Simulation summary

According to MACE-MPA-0 (machine-learned potential), tantalum trialuminide in I4/mmm, No. 139 (fixed VAl3 cell) has a single-crystal elastic constant C44 of 168.8 GPa, a Poisson's ratio (Hill) of 0.224, a polycrystalline longitudinal sound velocity of 7.216 km/s, a shear sound speed (polycrystalline) of 4.304 km/s and an elastic Debye temperature θD of 585.3 K.
According to PBEsol, S1 Se2 Te1 Zn4 in Pmm2, No. 25 has a unit-cell parameter a of 4.019 Å, a b lattice parameter of 4.020 Å, a lattice parameter c of 11.28 Å, a theoretical density of 5.278 g cm⁻³, an avg. NN distance rNN of 2.430 Å and a minimum first-shell coordination distance d_min of Zn of 2.362 Å.
According to SevenNet-l3i5 (machine-learned potential), MoSi2-type Hf2Cu in I4/mmm (-0.8% biaxial strain in the (001) plane) has a volume of 19 Å^3/atom. Experiment gives unstrained Hf2Cu (I4/mmm) a volume of 18.64 Å³/atom (diffraction).
According to PBE, Co1 Ni3 Si8 in C2/m, No. 12 has a minimum first-shell coordination distance d_min of Si of 2.312 Å and a first-shell Si bond distance (max.) of 2.713 Å.
At the WC level, Al1 Ga3 Sb4 in R3m, No. 160 shows a volume of 29 Å^3/atom.
At the PBE+U level, RbZnVF6 in Imma shows an E_form of -3.0 eV per atom.
According to PET-OMat-S (machine-learned potential), B4 Co1 Fe2 Mn1 in Pm, No. 6 has a modulus of rigidity (Hill average) of 149.8 GPa and a Young's modulus E in the Hill approximation of 375.0 GPa.
According to optB88-vdW, Hf2 S3 Se1 in Imm2, No. 44 (remark: doubtful: it includes the strain energy of another functional's geometry) has an E_form of -1.7 eV per atom.